DFT results

According to r²SCAN, Cd6 S1 Se1 Te4 (space group C222, orthorhombic) has a harmonic average of the effective mass of holes over crystal directions of 0.220 m_e. At the GGA-PBEsol level, Cr2 Ni1 Zn1 (space group P4/mmm, tetragonal) (remark: not the ground state) shows a mass density of 7.796 g/cm^3, a mean nearest-neighbour distance of 2.479 Å, an a of 2.875 Å, a cell parameter along the c axis of 5.879 Å and an avg. NN distance at the Cr site (14 neighbors) of 2.675 Å. According to GGA-PBE, Al3 La1 Pd2 (space group P6/mmm, hexagonal) has a volume of 18.9 Å^3/atom. Measurements on it find a volume of 18.51 Å³/atom (diffraction). At the LDA level, Ge1 O2 Zn1 (space group P4/nmm, tetragonal) shows a theoretical smallest direct gap of 1.929 eV. According to Stillinger-Weber (force field), a 2D slab of S1 Se3 W2 (biaxially strained in plane by +0.5%) has a strain-induced change in total energy of 0.726 meV per atom and a mean normal membrane stress (tension positive) of 0.752 N/m. According to PET-OMAD-S (machine-learned potential), Al1 As1 Ga1 N1 (space group P3m1, trigonal) has a lowest optical phonon frequency at Γ (imaginary shown as negative) of 79.26 cm⁻¹. According to optB88-vdW, Ta1 Te2 (space group P6_3/mmc, hexagonal) has a density of states N(E) averaged over approximately EF ± 0.2 eV of 0.940 states/eV per atom. According to GGA-PBEsol, Al2 La1 Lu1 O6 (space group I-42m, tetragonal) has a volume of 10.3 Å^3/atom. At the GW (G₀W₀@PBE) level, rock-salt LiBr (space group Fm-3m) (at 0.5 GPa) shows a theoretical bandgap energy of 7.24 eV. In experiments on LiBr (rock salt, Fm-3m) at ambient pressure, the band gap is 7.6 eV (mostly low-temperature values). According to r²SCAN, Mo1 Pt1 Si4 Ti2 (space group Pm, monoclinic) (biaxially strained by +2% in the (001) plane) has a volume of 14.7 Å^3/atom. According to GGA-PBEsol, Ni4GeSi3 (space group Pm) (remark: doubtful) has a density of states at the Fermi energy of 0.255 states/eV per atom. At the SevenNet-l3i5 (machine-learned potential) level, DyFeCo4 (space group P-6m2) (+1% biaxial strain in the (0001) plane) shows a volume of 14.1 Å^3/atom. At the GGA-PBEsol level, Mo1 N2 Zr1 (space group Pnnm, orthorhombic) (using the MoRuN2 cell parameters) shows a density of states N(E) averaged over approximately EF ± 0.2 eV of 0.378 states/eV per atom. According to GGA-PBEsol, Al1 Ga1 P2 (space group R3m, rhombohedral) has a bulk elastic modulus of 86 GPa. According to LDA, O4 Ti1 V1 (space group I-4m2, tetragonal) (at 12 GPa) has a total magnetic moment per atom of 0.13 μ_B/atom. According to revTPSS, HFeO2 (space group P-1) (at 2 GPa) (remark: doubtful: the cell isn't fully relaxed) has a total magnetic moment per atom of 0.00 μ_B/atom.